PbGa2Te4 (I-4) by r2SCAN+rVV10 => enthalpy of formation -0.35 eV/atom
ZrBr$_2$Cl$_2$ (P2/c, #13) by HSE06+D3 => enthalpy of formation -1.77 eV/atom
Fr$_2$NaInI$_6$ (Fm$\bar{3}$m, #225) by r2SCAN+rVV10 => enthalpy of formation -1.25 eV/atom
KYZnTe$_3$ (Cmcm, #63) by r2SCAN+rVV10 => enthalpy of formation -1.27 eV/atom
As$_4$Te$_5$I$_2$ (R$\bar{3}$m, #166) by r2SCAN+D4 => enthalpy of formation -0.05 eV/atom
tetragonal double perovskite Ba2TbTaO6 by r2SCAN meta-GGA => enthalpy of formation -3.47 eV/atom
NaSiPS (I2$_1$2$_1$2$_1$, #24) by r2SCAN meta-GGA => enthalpy of formation -0.68 eV/atom
LiHfON (Pmmn) by HSE06 hybrid DFT => enthalpy of formation -2.24 eV/atom
Ti$_2$CuH$_3$ (P4/nmm, #129) by r2SCAN meta-GGA => enthalpy of formation -0.42 eV/atom
CaGaCl$_3$ (R$\bar{3}$, #148) by vdW-DF3-opt2 => enthalpy of formation -1.91 eV/atom
Li$_6$SrCa$_2$O$_6$ (R$\bar{3}$, #148) by r2SCAN meta-GGA => enthalpy of formation -2.40 eV/atom
KSr$_2$Cu$_2$Br$_2$ (P$\bar{6}$m2, #187) by r2SCAN meta-GGA => enthalpy of formation -1.12 eV/atom
ScAu (Pm-3m) by r2SCAN meta-GGA => enthalpy of formation -0.86 eV/atom; vs experiment: formation enthalpy -152 kJ/mol
Li3CrF6 (Pna21) by r2SCAN+U => enthalpy of formation -3.15 eV/atom
PtSeI (P4$_2$/mmc, #131) by r2SCAN+rVV10 => enthalpy of formation -0.30 eV/atom
antiperovskite Cr$_3$PtN by GGA-PBE => enthalpy of formation -0.38 eV/atom
ScAl$_2$C$_2$ (P$\bar{3}$m1, #164) by r2SCAN meta-GGA => enthalpy of formation -0.42 eV/atom
Mg2RuH6 (Fm-3m) by r2SCAN meta-GGA => enthalpy of formation -0.40 eV/atom
InVO$_4$ (I4$_1$/amd, #141) by r2SCAN meta-GGA => enthalpy of formation -2.22 eV/atom
Sr3Nb6Si4O26 (Pmn21) by r2SCAN meta-GGA => enthalpy of formation -3.08 eV/atom
ScI$_3$ (R$\bar{3}$, #148), no spin by r2SCAN meta-GGA => enthalpy of formation -1.45 eV/atom; vs experiment: ScI3 (R-3): formation enthalpy -531.7 kJ/mol, or -1.378 eV/atom (298 K)
NiInO3 (R3) by r2SCAN+U => enthalpy of formation -1.39 eV/atom
ZrCuBe (P63/mmc) by r2SCAN meta-GGA => enthalpy of formation -0.13 eV/atom
MgCdIn (Imm2) by r2SCAN meta-GGA => enthalpy of formation -0.06 eV/atom